Calculated properties

1. sodium yttrium tin telluride (NaYSnTe$_{3}$) (Imm2), temperature: 300: Boltzmann equation in r2SCAN+rVV10 average lattice thermal conductivity at 300 K from the Boltzmann transport equation with r2SCAN 1.90 W m-1 K-1, worst-direction phonon thermal conductivity k$_{ph}$ at 300 K (Boltzmann transport, r2SCAN) 0.90 W m-1 K-1, lattice thermal conductivity anisotropy ratio κ$_{max}$/κ$_{min}$ at 300 K (BTE, r2SCAN) 3.64, mean relative phonon linewidth at 300 K (BTE, r2SCAN) 3.39 %, off-diagonal share of the lattice thermal conductivity at 300 K from r2SCAN Boltzmann transport 7.99 %
2. potassium scandium sulfide (KScS$_{2}$) (R-3m), temperature: 300, grain: 20: Boltzmann equation in r2SCAN+rVV10 average lattice thermal conductivity at 300 K from the Boltzmann transport equation with r2SCAN 6.85 W m-1 K-1, worst-direction phonon thermal conductivity k$_{ph}$ at 300 K (Boltzmann transport, r2SCAN) 4.82 W m-1 K-1, lattice thermal conductivity anisotropy ratio κ$_{max}$/κ$_{min}$ at 300 K (BTE, r2SCAN) 1.63, mean relative phonon linewidth at 300 K (BTE, r2SCAN) 1.27 %, off-diagonal share of the lattice thermal conductivity at 300 K from r2SCAN Boltzmann transport 1.95 %, average κ$_{lat}$ (r2SCAN+vdW, 300 K, grain size 20 nm) 3.6 W m-1 K-1
3. Rb$_{4}$ZnGa$_{12}$Sb$_{4}$P$_{6}$ (I-43m), temperature: 300: Boltzmann equation in r2SCAN average lattice thermal conductivity at 300 K from the Boltzmann transport equation with r2SCAN 2.33 W m-1 K-1, worst-direction phonon thermal conductivity k$_{ph}$ at 300 K (Boltzmann transport, r2SCAN) 2.33 W m-1 K-1, lattice thermal conductivity anisotropy ratio κ$_{max}$/κ$_{min}$ at 300 K (BTE, r2SCAN) 1.00, mean relative phonon linewidth at 300 K (BTE, r2SCAN) 1.54 %, off-diagonal share of the lattice thermal conductivity at 300 K from r2SCAN Boltzmann transport 10.21 %
4. calcite-type AlBO3 (R-3c), temperature: 300: Boltzmann equation in r2SCAN average lattice thermal conductivity at 300 K from the Boltzmann transport equation with r2SCAN 44.29 W m-1 K-1, minimum over directions of the r2SCAN lattice thermal conductivity (LTC) at 300 K 42.5 W m-1 K-1, lattice thermal conductivity anisotropy ratio κ$_{max}$/κ$_{min}$ at 300 K (BTE, r2SCAN) 1.06, mean relative phonon linewidth at 300 K (BTE, r2SCAN) 0.55 %, off-diagonal share of the lattice thermal conductivity at 300 K from r2SCAN Boltzmann transport 1.04 %
5. Ag2ZnSiTe4 (I-4), temperature: 300: Boltzmann equation in r2SCAN average lattice thermal conductivity at 300 K from the Boltzmann transport equation with r2SCAN 1.26 W m-1 K-1, worst-direction phonon thermal conductivity k$_{ph}$ at 300 K (Boltzmann transport, r2SCAN) 1.20 W m-1 K-1, lattice thermal conductivity anisotropy ratio κ$_{max}$/κ$_{min}$ at 300 K (BTE, r2SCAN) 1.08, mean relative phonon linewidth at 300 K (BTE, r2SCAN) 3.80 %, off-diagonal share of the lattice thermal conductivity at 300 K from r2SCAN Boltzmann transport 7.00 %
6. magnesium mercury tin phosphide (MgHgSn$_{2}$P$_{4}$) (I-42m), temperature: 300: Boltzmann equation in r2SCAN+rVV10 average lattice thermal conductivity at 300 K from the Boltzmann transport equation with r2SCAN 5.81 W m-1 K-1, mean phonon Γ/ω (r2SCAN+vdW, 300 K) 1.0 %, off-diagonal share of the lattice thermal conductivity at 300 K from r2SCAN Boltzmann transport 1.51 %
7. spinel MgCo$_{2}$O$_{4}$, temperature: 300, grain: 1000: Boltzmann equation in r2SCAN average lattice thermal conductivity at 300 K from the Boltzmann transport equation with r2SCAN 64.30 W m-1 K-1, worst-direction phonon thermal conductivity k$_{ph}$ at 300 K (Boltzmann transport, r2SCAN) 64.30 W m-1 K-1, lattice thermal conductivity anisotropy ratio κ$_{max}$/κ$_{min}$ at 300 K (BTE, r2SCAN) 1.00, mean relative phonon linewidth at 300 K (BTE, r2SCAN) 0.39 %, off-diagonal share of the lattice thermal conductivity at 300 K from r2SCAN Boltzmann transport 1.68 %, κ$_{l}$,avg at T = 300 K and grain size d = 1000 nm from r²SCAN Boltzmann transport calculations 47.75 W m-1 K-1
8. Be$_{3}$TeSe$_{2}$ (Imm2), temperature: 300: Boltzmann equation in r2SCAN+rVV10 average lattice thermal conductivity at 300 K from the Boltzmann transport equation with r2SCAN 47.63 W m-1 K-1, minimum over directions of the lattice thermal conductivity (LTC) at 300 K using r²SCAN with a dispersion correction 40.3 W m-1 K-1, lattice thermal conductivity anisotropy ratio κ$_{max}$/κ$_{min}$ at 300 K (BTE, r2SCAN) 1.45, mean relative phonon linewidth at 300 K (BTE, r2SCAN) 0.25 %, off-diagonal share of the lattice thermal conductivity at 300 K from r2SCAN Boltzmann transport 0.13 %
9. lanthanum osmium iridium antimonide (LaOs$_{3}$IrSb$_{12}$) (R-3), temperature: 300: Boltzmann equation in r2SCAN average lattice thermal conductivity at 300 K from the Boltzmann transport equation with r2SCAN 1.99 W m-1 K-1, worst-direction phonon thermal conductivity k$_{ph}$ at 300 K (Boltzmann transport, r2SCAN) 1.95 W m-1 K-1, lattice thermal conductivity anisotropy ratio κ$_{max}$/κ$_{min}$ at 300 K (BTE, r2SCAN) 1.03, mode-averaged phonon linewidth normalized by frequency at 300 K with the r2SCAN meta-GGA 1.5 %, off-diagonal share of the lattice thermal conductivity at 300 K from r2SCAN Boltzmann transport 8.82 %
10. HfSiO4 (I41/amd), temperature: 300: Boltzmann equation in r2SCAN average lattice thermal conductivity at 300 K from the Boltzmann transport equation with r2SCAN 20.31 W m-1 K-1, worst-direction phonon thermal conductivity k$_{ph}$ at 300 K (Boltzmann transport, r2SCAN) 19.36 W m-1 K-1, lattice thermal conductivity anisotropy ratio κ$_{max}$/κ$_{min}$ at 300 K (BTE, r2SCAN) 1.15, mean relative phonon linewidth at 300 K (BTE, r2SCAN) 1.00 %, off-diagonal share of the lattice thermal conductivity at 300 K from r2SCAN Boltzmann transport 1.59 % [experiment: thermal conductivity = 13.3 W/(m K) (polycrystal, 97.6% dense, 303 K, laser flash and hot disk)]
11. gallium aluminum telluride (GaAlTe$_{2}$) (R3m), temperature: 300: Boltzmann equation in r2SCAN+rVV10 average lattice thermal conductivity at 300 K from the Boltzmann transport equation with r2SCAN 12.90 W m-1 K-1, worst-direction phonon thermal conductivity k$_{ph}$ at 300 K (Boltzmann transport, r2SCAN) 1.55 W m-1 K-1, lattice thermal conductivity anisotropy ratio κ$_{max}$/κ$_{min}$ at 300 K (BTE, r2SCAN) 11.98, mean relative phonon linewidth at 300 K (BTE, r2SCAN) 0.83 %, off-diagonal share of the lattice thermal conductivity at 300 K from r2SCAN Boltzmann transport 0.15 %
12. Cs2AgAl3Te6 (C2/c), temperature: 300: Boltzmann equation in r2SCAN average lattice thermal conductivity at 300 K from the Boltzmann transport equation with r2SCAN 0.47 W m-1 K-1, worst-direction phonon thermal conductivity k$_{ph}$ at 300 K (Boltzmann transport, r2SCAN) 0.25 W m-1 K-1, lattice thermal conductivity anisotropy ratio κ$_{max}$/κ$_{min}$ at 300 K (BTE, r2SCAN) 2.40, mode-averaged phonon linewidth normalized by frequency at 300 K with the r2SCAN meta-GGA 2.5 %, wave-like tunneling fraction of the lattice thermal conductivity at 300 K calculated with r2SCAN 26 %